Compound & Space group & System & Method & Remark & top zone-centre optical mode [cm-1] & experimental value \\
\hline
LaAlSe2 & P21/m & - & GGA-PBEsol & without LO-TO splitting & 335 & - \\
Pb3 Ru5 & #65 & - & PET-OMat-S (machine-learned potential) & without LO-TO splitting & 182 & - \\
Ga1 In2 N3 & #156 & - & GGA-PBEsol & without LO-TO splitting & 673 & - \\
Cd1 Pb4 Se4 Te1 & #87 & - & PET-OMAD-S (machine-learned potential) & without LO-TO splitting & 127 & - \\
S & #154 & +1.5% [0001] uniaxial strain, lateral dimensions fixed & rVV10 & doubtful: it relaxed to a cell whose proportions differ from the given one's by over 8%; without LO-TO splitting & 468 & unstrained S (Fddd): highest zone-centre phonon 477 cm⁻¹ (the highest of the modes with A_g symmetry, below 20 K, by vibrational spectroscopy) \\
Cu2 P1 S4 & #121 & +2.4% (001) biaxial strain, out-of-plane dimension fixed & GGA-PBEsol & without LO-TO splitting & 494 & - \\
Ni4MnGe3 & Im-3m & - & HSE & not the ground state; without LO-TO splitting & 264 & - \\
Cl6 N1 O2 P1 & #12 & - & optB88-vdW & without LO-TO splitting & 2169 & - \\
Br1 Mg2 N1 & #166 & - & GGA-PBEsol & without LO-TO splitting & 435 & - \\
Rh2 Ti1 & #65 & +0.5% equibiaxial strain in (001) & PET-OMAD-S (machine-learned potential) & without LO-TO splitting & 276 & - \\
Cu2TeBr6 & R-3 & +1.2% uniaxial strain along [1-100] & r²SCAN+D3(BJ) & without LO-TO splitting & 206 & - \\
Cu1 Mg3 Ni2 & #164 & - & PET-OMat-S (machine-learned potential) & without LO-TO splitting & 295 & - \\
In2GaAlP4 & P3m1 & - & r²SCAN & without LO-TO splitting & 439 & - \\
AgPbSeF & P4/nmm & -0.5% biaxial strain in the (001) plane & N12 & without LO-TO splitting & 244 & - \\
As4 Pd1 Sr3 & #71 & - & HSE12s & without LO-TO splitting & 249 & - \\
La3 Ru1 Zn2 & #123 & -1.6% equibiaxial strain in (001) & r²SCAN & without LO-TO splitting & 130 & - \\
Al1 Nb1 O4 & #109 & - & GGA-PBEsol & without LO-TO splitting & 847 & - \\
ordered GaP0.25As0.5Sb0.25 & #82 & uniaxial strain ε = -2% along [110] & r²SCAN & without LO-TO splitting & 346 & - \\
ordered ZnS0.4Se0.2Te0.4 & #160 & - & r²SCAN & without LO-TO splitting & 327 & - \\
Ag1 As1 O4 Sr1 & #63 & - & optB88-vdW & without LO-TO splitting & 741 & - \\
Cd1 Cu2 S4 Si1 & #7 & - & r²SCAN & without LO-TO splitting & 514 & - \\
B2 Ga1 N2 P1 & #119 & +2.4% equibiaxial strain in (001) & GGA-PBEsol & without LO-TO splitting & 895 & - \\
Ca2 Mg3 Pd2 & #12 & +2% (001) biaxial strain, out-of-plane dimension fixed & r²SCAN & without LO-TO splitting & 264 & - \\
Ni1 Si1 & #129 & - & LDA & without LO-TO splitting & 425 & Ni1 Si1 (Pnma): highest zone-centre phonon 398 cm⁻¹ (film, Raman scattering at room temperature) \\
Mo1 Zr5 & #12 & -1.2% equibiaxial strain in (001) & PET-OMat-S (machine-learned potential) & without LO-TO splitting & 185 & - \\
K2 Li2 P2 Sr1 & #166 & - & MACE-MPA-0 (machine-learned potential) & without LO-TO splitting & 336 & - \\
CuPt-ordered GaAs0.5P0.5 & - & - & GGA-PBEsol & without LO-TO splitting & 351 & - \\
Mn1 Ta1 Zr2 & #71 & - & MACE-MPA-0 (machine-learned potential) & without LO-TO splitting & 215 & - \\
Cl1 H1 In1 & #139 & under 2 GPa pressure & LDA & without LO-TO splitting & 3940 & - \\
Ag3 Mo1 & #47 & - & PET-OMat-S (machine-learned potential) & without LO-TO splitting & 193 & - \\
ordered ZnS0.5Se0.5 & #122 & +0.5% equibiaxial strain in (110) & r²SCAN & without LO-TO splitting & 309 & - \\
S1 Se1 Te4 Zn6 & #23 & -2.4% equibiaxial strain in (010) & HSE & without LO-TO splitting & 275 & - \\